Simulation summary

| Crystal | Symmetry | System | Functional | Remark | Result | measured |
|---|---|---|---|---|---|---|
| K2VF6 | #12 | - | r2SCAN+U | the magnetic order is undecided | total magnetic moment per atom 0.11 Bohr magnetons per atom | - |
| BeSiTe3 | #12 | - | HSE06 | - | calculated energy band gap 1.46 eV | - |
| BaSe3 | #113 | - | GW (G0W0 from r2SCAN) | - | calculated energy band gap 2.28 eV | band gap = 1.6 eV (powder, optical absorption edge) |
| NaAgIn2Se4 | #82 | - | HSE06 | - | calculated minimum direct band gap 1.64 eV | - |
| W2NiIr4Ga | #123 | - | r²SCAN | - | maximum local magnetic moment 0.57 μB; μ_0M_s 0.00 T; absolute value of the spin polarization at EF 0.0 %; energy of the lowest non-ferromagnetic order relative to the ferromagnetic state -12 meV per magnetic atom | - |
| Ti2VC2 | #12 | - | r²SCAN | - | formation enthalpy -0.81 eV/atom | - |
| LiYSe2 | P4/mmm | - | r²SCAN | - | density 4.56 g/cm^3; cohesion energy 4.56 eV/atom | - |
| ordered Ba0.75Ca0.25Se | #156 | - | r²SCAN | - | atomic volume 35.3 Å³/atom | - |
| CoCr2O7 | #5 | - | r2SCAN+U | - | total magnetic moment per atom 0.00 Bohr magnetons per atom | - |
| KTcO(AsO4) | C2/c | - | r²SCAN | - | density 4.57 g/cm^3; cohesion energy 4.64 eV/atom | - |
| CaPtIn | #62 | - | PBE | - | formation enthalpy -0.83 eV/atom | - |
| BaPdAgPb2 | #64 | spin-unpolarized | r²SCAN | - | density 9.32 g/cm^3; cohesion energy 3.40 eV/atom; electronic DOS g(EF) 0.50 per eV per atom | - |